DFT results

1. ordered Mg0.5Hg0.5S in R-3m, ε_biax = -0.5% in the (0001) plane: r2SCAN meta-GGA cell length a 3.923 Å, cell parameter along the c axis 21.54 Å, density ρ 5.015 g cm⁻³, avg. NN distance r_NN 2.385 Å, minimum first-shell distance around Mg 2.600 Å, longest Mg bond length in the first coordination shell 2.600 Å
2. Cd2SnPbGe2P2As2 in P1: r2SCAN meta-GGA cell length a 6.379 Å, b 6.551 Å, cell parameter along the c axis 6.651 Å, density ρ 6.144 g cm⁻³, avg. NN distance r_NN 2.524 Å, minimum first-shell distance around P 2.422 Å
3. CaCu4P2 in R-3m, ε_biax = +1% in the (0001) plane: r2SCAN meta-GGA cell length a 4.033 Å, cell parameter along the c axis 22.22 Å, density ρ 5.668 g cm⁻³, avg. NN distance r_NN 2.430 Å, minimum first-shell distance around P 2.330 Å, longest P bond length in the first coordination shell 2.351 Å
4. VTiTaO6 in P4_2nm: r2SCAN meta-GGA cell length a 4.652 Å, cell parameter along the c axis 9.000 Å, density ρ 6.408 g cm⁻³, avg. NN distance r_NN 1.968 Å
5. cubic BN, ε_biax = -1% in the (111) plane: r2SCAN meta-GGA cell length a 3.591 Å, density ρ 3.560 g cm⁻³, avg. NN distance r_NN 1.551 Å, minimum first-shell distance around N 1.551 Å, longest N bond length in the first coordination shell 1.566 Å, strain along the (111) plane normal 0.158 % [lab value: unstrained BN (cubic (c-BN), F-43m): density 3.49 g/cm³; unstrained BN (cubic (fcc), F-43m): a = 3.615 Å]
6. TiNb2Mn3 in P4/mmm: r2SCAN meta-GGA cell length a 3.029 Å, cell parameter along the c axis 9.058 Å, density ρ 7.962 g cm⁻³, avg. NN distance r_NN 2.614 Å
7. ZrO2 in Pca21, -0.5% biaxial strain in the (010) plane: r2SCAN meta-GGA cell length a 5.261 Å, b 5.090 Å, cell parameter along the c axis 5.072 Å, density ρ 6.026 g cm⁻³, avg. NN distance r_NN 2.069 Å, minimum first-shell distance around O 2.039 Å [lab value: ZrO2 (Pca21): a = 5.26, b = 5.068, c = 5.077 Å (diffraction, on the paper's own axes); unstrained ZrO2 (monoclinic, P21/c): density 5.73 g/cm³ (free from Hf)]
8. ordered Ba0.5Sr0.25Ca0.25 in Cmm2: DFT (PBEsol) cell length a 4.963 Å, b 6.468 Å, cell parameter along the c axis 12.86 Å, density ρ 3.237 g cm⁻³, avg. NN distance r_NN 3.963 Å
9. PdTeSe in Pmn2_1: r2SCAN meta-GGA cell length a 4.040 Å, b 5.277 Å, cell parameter along the c axis 6.563 Å, density ρ 7.431 g cm⁻³, avg. NN distance r_NN 2.636 Å
10. cubic BaF2 in Fm-3m: HSE06 hybrid DFT cell length a 6.207 Å, density ρ 4.869 g cm⁻³, avg. NN distance r_NN 2.688 Å, mean bond length at the Ba site for 8-fold coordination 2.688 Å [lab value: a = 6.19 Å, density 4.83 g/cm³ (cubic, 298 K)]
11. YAl2 in P6/mmm, ε_biax = -2% in the (0001) plane: r2SCAN meta-GGA cell length a 4.424 Å, cell parameter along the c axis 3.651 Å, density ρ 3.833 g cm⁻³, avg. NN distance r_NN 2.749 Å, minimum first-shell distance around Y 3.140 Å, longest Y bond length in the first coordination shell 3.651 Å [lab value: unstrained YAl2 (Fd-3m): density 3.933 g/cm³ (X-ray density)]
12. MgLiVO4 in Cmcm, 5 GPa: r2SCAN meta-GGA cell length a 5.542 Å, b 8.460 Å, cell parameter along the c axis 6.118 Å, density ρ 3.385 g cm⁻³, avg. NN distance r_NN 1.775 Å [lab value: MgLiVO4 (Cmcm): a = 5.628, b = 8.612, c = 6.238 Å (293 K, diffraction, on the paper's own axes)]
13. N2O in Pnma, 4 GPa: HSE06+D3 cell length a 5.599 Å, b 5.184 Å, cell parameter along the c axis 5.112 Å, density ρ 1.970 g cm⁻³, avg. NN distance r_NN 1.143 Å, minimum first-shell distance around O 1.185 Å [lab value: N2O (solid, Pa-3) at ambient pressure: density 1.605 g/cm³ (78 K)]
14. GeS2 in I-42d, ε_biax = -1.5% in the (001) plane: HSE06 hybrid DFT cell length a 5.646 Å, cell parameter along the c axis 9.154 Å, density ρ 3.113 g cm⁻³, avg. NN distance r_NN 2.225 Å, minimum first-shell distance around Ge 2.225 Å, longest Ge bond length in the first coordination shell 2.225 Å [lab value: unstrained GeS2 (II, I-42d): a = 5.48, c = 9.14 Å; unstrained GeS2 (orthorhombic, Fdd2): density 3.01 g/cm³]
15. Cs3Br2Cl in Cmcm: r2SCAN meta-GGA cell length a 14.93 Å, b 8.586 Å, cell parameter along the c axis 8.750 Å, density ρ 3.517 g cm⁻³, avg. NN distance r_NN 3.573 Å
16. Nb5Pd in Cmmm, ε_biax = +1% in the (010) plane: r2SCAN meta-GGA cell length a 4.706 Å, b 13.38 Å, cell parameter along the c axis 3.354 Å, density ρ 8.983 g cm⁻³, avg. NN distance r_NN 2.780 Å, minimum first-shell distance around Nb 2.754 Å
17. In2Ga3As3Bi2 in R3m: r2SCAN meta-GGA cell length a 4.305 Å, cell parameter along the c axis 53.61 Å, density ρ 6.261 g cm⁻³, avg. NN distance r_NN 2.581 Å
18. ordered In0.25Al0.75As in Amm2: r2SCAN meta-GGA cell length a 4.087 Å, b 8.180 Å, cell parameter along the c axis 11.56 Å, density ρ 4.255 g cm⁻³, avg. NN distance r_NN 2.476 Å
19. AgMn2InTe4 in I-42m, ε_biax = +0.75% in the (001) plane: HSE06 hybrid DFT cell length a 6.517 Å, cell parameter along the c axis 12.59 Å, density ρ 5.235 g cm⁻³, avg. NN distance r_NN 2.778 Å, minimum first-shell distance around In 2.808 Å, longest In bond length in the first coordination shell 2.808 Å
20. B5N3PAs in Imm2, +1.5% biaxial strain in the (100) plane: r2SCAN meta-GGA cell length a 2.852 Å, b 2.920 Å, cell parameter along the c axis 20.54 Å, density ρ 3.922 g cm⁻³, avg. NN distance r_NN 1.738 Å, minimum first-shell distance around As 1.950 Å
21. Cs2Sr2AsSb in P4mm: r2SCAN meta-GGA cell length a 5.592 Å, cell parameter along the c axis 8.623 Å, density ρ 3.928 g cm⁻³, avg. NN distance r_NN 3.387 Å, mean bond length at the Sr site for 4-fold coordination 3.234 Å
22. Ga2AlPAs2 in Cm: r2SCAN meta-GGA cell length a 13.13 Å, b 3.960 Å, cell parameter along the c axis 5.600 Å, density ρ 4.380 g cm⁻³, avg. NN distance r_NN 2.396 Å, β angle of the conventional unit cell 115.2 °
23. In2ZrF6 in C2/m, -1% strain applied along the [100] axis: r2SCAN meta-GGA cell length a 6.802 Å, b 7.631 Å, avg. NN distance r_NN 2.123 Å, minimum first-shell distance around In 2.498 Å, longest In bond length in the first coordination shell 2.564 Å
24. In2Al2AsSb3 in P3m1: r2SCAN meta-GGA cell length a 4.408 Å, cell parameter along the c axis 14.51 Å, density ρ 4.921 g cm⁻³, avg. NN distance r_NN 2.641 Å
25. Sr2CdI6 in P-31m, 3 GPa: HSE06+D3 cell length a 7.655 Å, cell parameter along the c axis 6.619 Å, density ρ 5.186 g cm⁻³, avg. NN distance r_NN 3.034 Å, minimum first-shell distance around Cd 2.991 Å, longest Cd bond length in the first coordination shell 2.991 Å
26. Li2CdSnS4 in I-42m, -1.5% biaxial strain in the (001) plane: r2SCAN meta-GGA cell length a 5.578 Å, cell parameter along the c axis 11.54 Å, density ρ 3.451 g cm⁻³, avg. NN distance r_NN 2.424 Å, minimum first-shell distance around Li 2.418 Å, longest Li bond length in the first coordination shell 2.418 Å
27. Sn2GeSi9 in P3m1, +2.4% strain applied along the [0001] axis: r2SCAN meta-GGA cell length a 3.953 Å, cell parameter along the c axis 20.29 Å, density ρ 3.404 g cm⁻³, avg. NN distance r_NN 2.431 Å, minimum first-shell distance around Sn 2.522 Å, longest Sn bond length in the first coordination shell 2.649 Å
28. zinc-blende MgSe in F-43m, +2.25% biaxial strain in the (111) plane: r2SCAN meta-GGA cell length a 5.995 Å, density ρ 3.187 g cm⁻³, avg. NN distance r_NN 2.577 Å, minimum first-shell distance around Mg 2.577 Å, longest Mg bond length in the first coordination shell 2.603 Å, strain along the (111) plane normal -1.693 % [lab value: unstrained MgSe (phase not stated): density 4.21 g/cm³]
29. Sc2Se2Te in Immm: r2SCAN meta-GGA cell length a 3.986 Å, b 5.376 Å, cell parameter along the c axis 12.66 Å, density ρ 4.595 g cm⁻³, avg. NN distance r_NN 2.742 Å, minimum first-shell distance around Sc 2.700 Å
30. K2B2ZrO6 in R-3m: HSE06 hybrid DFT cell length a 5.292 Å, cell parameter along the c axis 17.78 Å, density ρ 3.315 g cm⁻³, avg. NN distance r_NN 1.702 Å [lab value: a = 5.283, c = 17.518 Å (diffraction structure determination)]
31. RaP2O6 in P-31m: r2SCAN meta-GGA cell length a 4.577 Å, cell parameter along the c axis 6.054 Å, density ρ 5.806 g cm⁻³, avg. NN distance r_NN 1.825 Å
32. Zr3TaN4 in Pmm2: r2SCAN meta-GGA cell length a 3.126 Å, b 5.488 Å, cell parameter along the c axis 5.424 Å, density ρ 9.114 g cm⁻³, avg. NN distance r_NN 2.243 Å